Computed values

When the spinel zinc indate (100) surface is calculated with r2SCAN, the ionization potential (IP) is 6.0 eV.

We ran PBEsol on orthorhombic Ba-Pd compound Ba$_2$Pd (space group #62) and found that its volume is 35 A^3/atom.

We ran r2SCAN+rVV10 on FeSbTe (space group P21/c) and found that its formation energy from the elements is 0.0 eV atom⁻¹.

In experiments on Li2TiO3 (C2/c), the volume is 8.86 Å³/atom (diffraction). We ran HSE06 on monoclinic lithium metatitanate (space group #12) and found that its volume is 9 A^3/atom.